Simulation summary

HSE06@PBE gives GeO4Zr (space group I-4m2) a calculated Eg^dir of 4.742 eV.
PBEsol gives InNi2Sb (space group Pmn21) a formation energy per atom of -0.19 eV atom⁻¹.
r2SCAN gives a neutral Ni-site vacancy (VNi) (next to 4 Ni) in tau-B6Ni23 (29-atom supercell) a maximum spin magnetic moment on a single atom of 0.821 μ_B.
LDA gives Pb4S5Sn (space group Immm) a V/N of 24.7 Å^3/atom.
PBEsol predicts that a (001)-oriented surface of MoSi6W2 (space group C222) (19.8 Å slab) has an avg. NN distance rNN of 2.511 Å, a slab thickness d between the centres of the outermost atoms of 17.68 Å and a shortest interatomic distance d_min of 2.425 Å.
LDA gives Pb3SSe2SnTe (space group Pmmm) (remark: doubtful: the cell and its end members may not have kept one structure) a mixing enthalpy with respect to Pmmm Pb4SSe2Te and Pmmm Sn4SSe2Te of -4.073 meV atom⁻¹.
MS2 predicts that a freestanding sheet of BN (space group P-6m2) (1 monolayer) has a calculated Eg^dir of 5.195 eV. As measured, BN (hexagonal (layered), P63/mmc) has a smallest direct gap of 6.42 eV (film, 300 K, photocurrent excitation spectroscopy).
PET-OMAD-S (machine-learned potential) gives AsB4BiP2 (space group Pmm2) a V/N of 13.8 Å^3/atom.
PBE+D3(BJ) predicts that a freestanding sheet of MoS4V (space group Pmma) (3-layer) has an avg. NN distance rNN of 2.352 Å, a height difference Δz between the highest and lowest atoms of 14.86 Å and a mean spacing of neighbouring layers of 5.891 Å.
AM05 gives a (100)-oriented surface of ordered Sn0.5Ge0.5O2 (space group I-4m2) (7.8 Å slab) an IP of 6.47 eV.
PBEsol predicts that rhombohedral Ca3O5Si (space group R3m) has a formation energy per atom of -3.10 eV atom⁻¹. Experiment gives Ca3O5Si (R3m) a formation enthalpy of -3.376 eV/atom (hatrurite).
MACE-MPA-0 (machine-learned potential) gives a (11-20)-oriented surface of Li2NbO6Sb (space group R-3) (5.2 Å slab) a γ_surf of 0.78 J m⁻².